Simulation summary

r²SCAN gives CsTa2WS6 (P63/mcm) a net magnetic moment μ of 0.00 μB/atom. PBEsol ΔSCF, scaled to measurement predicts that NaYZnS3O12 (#161) has an estimated position of the lowest-energy 4f–5d absorption of trivalent cerium of 3.82 eV. r²SCAN gives La6NaO9 (#166) a bulk elastic modulus of 82 GPa. r²SCAN+rVV10 predicts that the ordered Mg0.5Hg0.5Te (11-20) surface (#160) has a surface energy σ of 0.36 J/m2. r²SCAN gives Pd4Ni5 (#71) a net magnetic moment μ of 0.63 μB/atom. HSE06 gives CsSbO3 (#148) a theoretical minimum vertical gap between the valence and conduction bands of 4.59 eV and a theoretical band-gap energy (incl. SOC) of 4.39 eV. GW (G0W0@r²SCAN) predicts that Ba2CaB2N4 (R-3m) (start: r²SCAN) has a theoretical E_gap of 3.88 eV. r²SCAN+rVV10 gives the WLaB4 (010) surface (#65) a surface energy σ of 2.38 J/m2. r²SCAN gives Hf5RbN6 (#166) a volumetric mass density of 11.34 g cm⁻³, an energy above the lowest-energy combination of other phases of 39 meV per atom, an E_coh of 6.81 eV/atom and a DOS at EF of 0.20 per eV per atom. r²SCAN predicts that SnSi23O48 (C2) has a heat of formation of -2.95 eV/atom. the study of adsorption in HSE06+D4 (starting from r²SCAN+rVV10's structures) predicts that the (010) surface of K2Ag8MnAl5F28 (P2) (remark: on one of two sides that nearly tie) has a CO adsorption energy (HSE06+D4) of -0.87 eV. PBEsol predicts that MoTi4B2HTe (#140) has a bulk elastic modulus of 186 GPa. r²SCAN+rVV10 gives CuHgSI (Pna21) an atomic volume of 25.8 Å3/atom. In the lab, it shows a volume of 26.11 Å³/atom (diffraction). r²SCANh gives Al16BiAg15Te8S24 (#1) (no spin) an atomic volume of 23.5 Å3/atom. r²SCAN predicts that the AlZn16Cd15PTe31 (111) surface (#8) has a surface energy σ of 0.28 J/m2. G0W0 with spin-orbit coupling gives AgYTe2 (#113) a theoretical E_gap of 1.67 eV. r²SCAN gives the InNi4Mg (100) surface (#216) (remark: on (100), with the saddle 0.06 eV below the gas) a NH3 dissociation barrier starting from the gas-phase molecule at the r2SCAN level of 0.00 eV. r²SCAN predicts that Pd3BaSi (#74) has a net magnetic moment μ of 0.00 μB/atom. r²SCAN predicts that Sc5Pd4Pt5ZnSn4 (P3m1) has an atomic volume of 18.4 Å3/atom. HSE06 gives zinc metagermanate ilmenite a theoretical minimum vertical gap between the valence and conduction bands of 4.68 eV and a theoretical band-gap energy (incl. SOC) of 4.49 eV. r²SCAN predicts that Pt3Ni2La (#191) has an atomic volume of 16.8 Å3/atom. r²SCAN, with faces that a learned potential relaxed and DFT didn't gives NdLa3Si4O5N6 (#198) a formation energy of a 5 nm nanoparticle from MLIP-relaxed slabs (no DFT relaxation) of -2.190 eV/atom. r²SCAN gives the Hf4C3N (100) surface (#221) a surface energy σ of 1.79 J/m2. r²SCAN gives Pd2Ni3Co (#12) a volumetric mass density of 10.10 g cm⁻³, an energy above the lowest-energy combination of other phases of 81 meV per atom, an E_coh of 4.42 eV/atom and a DOS at EF of 0.84 per eV per atom. r²SCAN predicts that the Sc4AsSe4 (001) surface (#87) has an Ead (intact H2, r2SCAN) of -0.18 eV. r²SCAN predicts that hollandite titanium dioxide (#87) has a volumetric mass density of 3.45 g cm⁻³, an energy above the lowest-energy combination of other phases of 65 meV per atom and an E_coh of 6.72 eV/atom. In the lab, it shows a density of 3.46 g/cm³ (hollandite TiO2(H)). In the lab, TiO2 (phase not stated) shows a cohesive energy of 6.59 eV per atom (atomization enthalpy at 298 K, from measured heats, thermochemical cycle). HSE06 gives Mn3Li5N3 (#189) a theoretical E_gap of 0.00 eV. r²SCAN+rVV10 predicts that OsMoN4H2 (Pm) has a volumetric mass density of 7.97 g cm⁻³, an E_coh of 4.93 eV/atom and a DOS at EF of 0.077 per eV per atom. rev-vdW-DF2 gives Sn2IrCa (#63) a heat of formation of -0.59 eV/atom. the study of doping limits (r²SCAN, against HSE06's band edges) predicts that CuGeSiP3 (#8) has an EC − EF at the n-type doping limit of -0.26 eV and an E_pin(p-type) − E_VBM of -1.05 eV. r²SCAN predicts that the (112) surface of WMo (Cmmm) has a surface energy σ of 3.50 J/m2. r²SCAN gives Cr3CaNa4O12 (#206) a net magnetic moment μ of 0.00 μB/atom.